Computed values

Task: estimate the PBEsol result for A15 Mo3Pt (Pm-3n) (remark: doubtful).
Answer: DOS within ~0.2 eV of EF 0.904 states/eV per atom

Q: What does r2SCAN give for Ge3 V1 W4 (I4/mcm, #140)?
A: The theoretical density is 14.12 g/cm^3, the avg. NN distance rNN is 2.549 Å, the lattice parameter a is 9.826 Å, the length of lattice vector c is 4.891 Å and the mean distance between the germanium site and the 10 closest atoms is 2.662 Å.

Task: estimate the HSE06 result for Mg8 S1 Se7 (P3m1, #156) (-4.5% isotropic strain within the (0001) plane).
Answer: electron effective mass 0.22 m0

Q: What does LDA+U give for Ca2 Hf1 O6 Ti1 (I4/m, #87) (at p = 1.5 GPa)?
A: The calculated energy band gap is 3.33 eV.

Task: estimate the SevenNet-0 (machine-learned potential) result for Ag3 Au1 Sr4 (Pmm2, #25).
Answer: atomic volume 31.9 Å³ per atom

Task: estimate the r2SCAN+rVV10 result for hexagonal strontium nickelate (P63/mmc, #194) (-1.5% uniaxial strain parallel to [1-100]) (remark: doubtful).
Answer: directionally averaged hole effective mass (harmonic mean) 3.713 m0

Q: What does B3PW91 give for scheelite-type BaMoO4 (I41/a) (+1.5% biaxial strain in the (001) plane)?
A: The calculated energy band gap is 5.98 eV.
Measurements on unstrained BaMoO4 (scheelite, I41/a) find an optical gap of 4.47 eV (powder, ball-milled 30 min at 850 rpm, crystallite size 27 nm, UV-Vis absorption).

Q: What does LDA give for Ga2 Li2 Mg1 Sr1 (P-3m1, #164) (remark: doubtful: it includes the strain energy of another functional's geometry)?
A: The E_form is -0.27 eV/atom.

Q: What does EV93 give for Al4 Ba1 Ca1 Se4 Te4 (C222, #21) (+1.5% uniaxial strain parallel to [010])?
A: The electron effective mass is 0.48 m0.

Q: What does PBEsol give for K1 S6 U2 (Immm, #71)?
A: The theoretical density is 5.874 g/cm^3, the avg. NN distance rNN is 2.660 Å, the lattice parameter a is 3.800 Å, the b-axis lattice constant is 5.113 Å, the length of lattice vector c is 20.59 Å and the mean distance between the sulfur site and the 4 closest atoms is 2.665 Å.

Task: estimate the optB88-vdW+SOC result for As1 Fe1 O6 Pb2 (Fm-3m, #225) (remark: not the ground state).
Answer: largest local magnetic moment (spin contribution) 3.899 μ_B and max. abs. orbital moment on a single atom 0.026 μ_B

Task: estimate the PBEsol result for Nb2 V2 W1 (R-3m, #166).
Answer: atomic volume 15.3 Å³ per atom

Task: estimate the PET-MAD-S 1.6 (machine-learned potential) result for BaSb (P-6m2).
Answer: E_form -1.22 eV/atom

Q: What does LDA give for β-dicobalt diphosphate (magnetic configuration: parallel)?
A: The net spin moment is 0.55 μB/atom.

Q: What does r2SCAN give for Cr1 Mo2 N5 W2 (P3m1, #156) (at p = 10 GPa)?
A: The volumetric strain is -2.510 %.

Task: estimate the HSE06+D3(BJ) result for C6H8N3O5Re (P-1, #2).
Answer: atomic volume 10.3 Å³ per atom
In experiments on it, the volume is 10.56 Å³/atom (292 K, diffraction).

Task: estimate the PBEsol result for As1 Ge1 Nb1 (P4/nmm, #129).
Answer: bulk modulus 155 GPa

Q: What does LDA give for Co6 Ir1 Pt1 Si4 (Pm, #6) (+1% isotropic strain within the (001) plane)?
A: The calculated energy band gap is 0.00 eV.

Task: estimate the PBEsol+SOC result for Fe3N (P6322) (spins parallel).
Answer: net spin moment 1.43 μB/atom
Experiment gives Fe3N (ε, P6322) a saturation moment per atom of 1.49 μB (298 K).

Q: What does PBEsol give for Li2 Na2 O2 S2 Ti1 (C2/m, #12)?
A: The atomic volume is 13.6 Å³ per atom.

Q: What does rMS-RPBEl give for C1 Ga2 Ge1 Hf4 (P-3m1, #164) (with the lattice vectors of Ti4Ga2GeC)?
A: The calculated energy band gap is 0.00 eV.

Task: estimate the PBEsol result for CuAgSi4As6 (Cm).
Answer: E_form 0.00 eV/atom

Task: estimate the PBEsol result for GeSi5 (C222) (+3% biaxial strain in the (001) plane, other dimensions held).
Answer: energy relative to the unstrained structure 22.37 meV atom⁻¹ and direction-averaged in-plane stress σip (positive for tension) 5.522 GPa

Task: estimate the r2SCAN result for Ba2 O1 P2 Sc2 (I4/mmm, #139).
Answer: DOS within ~0.2 eV of EF 0.559 states/eV per atom

Task: estimate the SCAN+rVV10 result for Hf1 Nb1 S6 Sn1 (P-31m, #162) (remark: doubtful: it includes the strain energy of another functional's geometry).
Answer: energy per atom referenced to the P312 atomic arrangement 10.39 meV atom⁻¹

Task: estimate the PBEsol result for Al1 Ga1 In2 Se6 (P1, #1) (+2.25% uniaxial strain parallel to [001]).
Answer: directionally averaged hole effective mass (harmonic mean) 0.318 m0, energy relative to the unstrained structure 2.061 meV atom⁻¹ and σ_uniaxial (tensile > 0) 1.138 GPa

Task: estimate the PBEsol result for Cd3Hg2Se5 (Imm2).
Answer: E_form -0.41 eV/atom

Task: estimate the HSE06 result for Sn1 U1 (R-3m, #166) (+2.4% [0001] uniaxial strain, lateral dimensions fixed) (remark: doubtful: it relaxed to a cell whose proportions differ from the given one's by over 8%).
Answer: calculated energy band gap 0.00 eV

Q: What does r2SCAN give for Cu1 La3 Se7 Sn1 (P63, #173) (-1% isotropic strain within the (0001) plane)?
A: The calculated min. direct gap is 1.550 eV.

Task: estimate the PBEsol+U result for UPSe (P4/nmm).
Answer: calculated energy band gap 0.00 eV

Task: estimate the r2SCAN result for B4 Mn1 Ta3 (Pmm2, #25) (with the lattice vectors of TiTa3B4).
Answer: net spin moment 0.30 μB/atom

Q: What does MACE-MPA-0 (machine-learned potential) give for Al1 Mn4 W1 (F-43m, #216)?
A: The lowest ω_opt(Γ) (< 0 if imaginary) is 60.46 cm^-1.